Simulation summary

- LaYSc6 [P-6m2]: DFT (r2SCAN) shear modulus 27.8 GPa, elastic modulus (E) 69.6 GPa, Poisson coefficient 0.25, density ρ 3.75 g cm⁻³, bulk modulus 46.9 GPa, universal elastic anisotropy index 0.10
- Mn3Pd5 [Cmmm]: DFT (r2SCAN) (remark: metallic, and in good metals electrons carry most of the heat) electronic thermal conductivity at room temperature from the Wiedemann–Franz law (PBEsol) 81 W m⁻¹ K⁻¹, K/G 2.37, longitudinal sound velocity vL 4.90 km/s, transverse acoustic velocity 2.55 km/s, Debye velocity 2.85 km/s, TD 345 K, κL,min 0.92 W m⁻¹ K⁻¹
- Ca2Zn7 [R-3m]: DFT (r2SCAN) mean atoms-in-molecules (AIM) basin volume for Ca 14.2 Å^3, mean atoms-in-molecules (AIM) basin volume for Zn 18.9 Å^3
- ordered Hg0.5Cd0.5Se [Cm]: r2SCAN+rVV10 mean atomic volume 28.7 Å3/atom
- Ta3SI7 [P3m1]: r2SCAN+rVV10 S quadrupolar coupling constant CQ (absolute value) 2.98 MHz, position of the highest-frequency peak in the sulfur NQR spectrum 1.49 MHz
- Li4Cr3Nb2V3O16 [Cm]: r2SCAN+U NN Li–O separation 1.78 angstrom, NN V–O separation 1.93 angstrom, NN Nb–O separation 1.94 angstrom, NN Cr–O separation 1.95 angstrom
- Y4C2SeS [P-6m2]: DFT (r2SCAN) effective mass of holes in the a–b plane 0.50 m_e, hole effective mass along the c axis 0.45 m_e
- AcPaSi2O8 [I-4m2]: DFT (r2SCAN) valence-band separation Ev1 − Ev2 0.00 eV
- lepidocrocite (FeO2H) [Cmcm]: r2SCAN+U formation enthalpy -1.43 eV atom⁻¹; vs measured: formation enthalpy = -549.6 kJ/mol (powder, 298.15 K, acid-solution calorimetry)
- KBa2CrCl8 [P-1]: r2SCAN+U+rVV10 E_above_hull 62 meV atom⁻¹, density ρ 3.27 g cm⁻³
- EuAg2GeSe4 [I222]: r2SCAN+rVV10 Vzz(Ge) 1.64 ×10²¹ V/m², EFG asymmetry parameter η at the Ge site 0.19, Ge quadrupolar coupling constant CQ (absolute value) 7.78 MHz, position of the highest-frequency peak in the germanium NQR spectrum 1.29 MHz, Vzz(Se) 28.4 ×10²¹ V/m², EFG asymmetry parameter η at the Se site 0.55
- Rb3CaGe2Cl9 [P-3m1]: r2SCAN+rVV10 VBM-referenced center of mass of the occupied Cl 3p partial DOS -3.11 eV
- Pd8Al2Se [C2/m]: DFT (r2SCAN) formation enthalpy -0.53 eV atom⁻¹
- BaAu3Ga [P4/nmm]: DFT (r2SCAN) mean atomic volume 23.7 Å3/atom
- La8Sn5Te [I-4]: DFT (r2SCAN) Vzz(Te) 7.65 ×10²¹ V/m², EFG asymmetry parameter η at the Te site 0.00
- Cu2In2SiS6 [Cc]: DFT (r2SCAN) number of 3p electrons per sulfur atom in filled states 4.7, VBM-referenced center of mass of the occupied S 3p partial DOS -3.62 eV
- V4SnGeC2 [P-6m2]: DFT (r2SCAN) mean atoms-in-molecules (AIM) basin volume for V 9.3 Å^3, mean atoms-in-molecules (AIM) basin volume for Sn 22.4 Å^3, mean atoms-in-molecules (AIM) basin volume for Ge 18.6 Å^3, mean atoms-in-molecules (AIM) basin volume for C 11.2 Å^3
- Ca2Zr3O8 [C2/m]: DFT (r2SCAN) compression modulus 122 GPa
- ScZr2Ga9 [P4/mmm]: DFT (r2SCAN) Im ε_inter at ħω = 3 eV 17, Im ε_inter at ħω = 5 eV 12
- C5H7Br2ClN2O [P2_1/c]: r2SCAN+rVV10 mh* along a 1.4 m_e, effective hole mass along the ab-plane normal 2.2 m_e, effective hole mass parallel to b 47 m_e
- C6H6ClNO2S [Cc]: hybrid DFT (HSE06) theoretical min. direct gap 5.01 eV, theoretical fundamental gap including spin–orbit effects 5.01 eV
- CaRhAs [I4/mmm]: DFT (r2SCAN) reflectance at 450 nm 41 %, reflectance at 550 nm 44 %, reflectance at 633 nm 42 %, reflectance at 650 nm 43 %
- Ca3Pd3Ge [Cmcm]: DFT (r2SCAN) unscreened intraband plasma energy 3.20 eV, lowest principal unscreened plasma frequency 2.14 eV, energy of the lowest plasmon mode 10.86 eV, negative of the ratio of the real to the imaginary part of the permittivity at 633 nm 0.66, solar absorptance at zero transmittance 39 %, luminous transmittance T_lum for a 10 nm thin film 43 %
- Yb3Cu4Ge4 [Immm]: DFT (r2SCAN) density ρ 9.24 g cm⁻³
- C10H9F3N2O [P2_1]: r2SCAN+rVV10 number of 2p electrons per nitrogen atom in filled states 3.5, VBM-referenced center of mass of the occupied N 2p partial DOS -4.87 eV, number of 2p electrons per fluorine atom in filled states 5.1, VBM-referenced center of mass of the occupied F 2p partial DOS -6.65 eV
- Sc3ZrB8 [P6/mmm]: DFT (r2SCAN) (remark: metallic, and in good metals electrons carry most of the heat) K/G 0.97, longitudinal sound velocity vL 10.7 km/s, transverse acoustic velocity 7.06 km/s, Debye velocity 7.73 km/s, TD 1064 K, κL,min 3.0 W m⁻¹ K⁻¹
- La3Co2Ga2 [Immm]: DFT (r2SCAN) unscreened plasma frequency 1.80 eV, root-mean-square Fermi velocity 1.90 ×10⁵ m/s, product of electrical resistivity ρ and carrier mean free path λ 32.9 ×10⁻¹⁶ Ω m², ωp,min 1.55 eV, largest principal value of ωp 2.14 eV, ρλ product along the best axis 24.4 ×10⁻¹⁶ Ω m²
- HfMnAl2 [P4/mmm]: DFT (r2SCAN) volume-specific absorption cross-section σ_abs/V of a small sphere in H₂O (400–700 nm) 16 μm²/μm³, volume-specific absorption cross-section σ_abs/V of a small sphere in H₂O (700–1350 nm) 5.2 μm²/μm³
- Mg5Ga [Cmmm]: DFT (r2SCAN) Im ε_inter at ħω = 3 eV 4.8, Im ε_inter at ħω = 5 eV 0.86
- Ca3AlTi2Si3O14F [P-1]: DFT (r2SCAN) density of states effective mass for electrons 3.8 m_e, conduction band effective density of states Nc at room temperature 1.8e+20 cm^-3, energy distance from the lowest conduction band to the next 0.01 eV, effective mass (holes) 8.0 m_e, effective hole mass for density of states calculations 8.1 m_e, effective DOS Nv (T = 300 K) 5.8e+20 cm^-3
- BaFe2I8 [C2/m]: r2SCAN+U+rVV10 mean Bader charge on barium atoms 1.55 e, mean Bader charge on iron atoms 1.15 e, mean Bader charge on iodine atoms -0.48 e
- ScZrNi2Sb2 [I-42d]: DFT (r2SCAN) Im ε_inter at ħω = 0.5 eV 3.1, Im ε_inter at ħω = 0.75 eV 1.2, Im ε_inter at ħω = 1 eV 1.1, Im ε_inter at ħω = 1.25 eV 1.6, Im ε_inter at ħω = 1.5 eV 3.0, Im ε_inter at ħω = 2 eV 11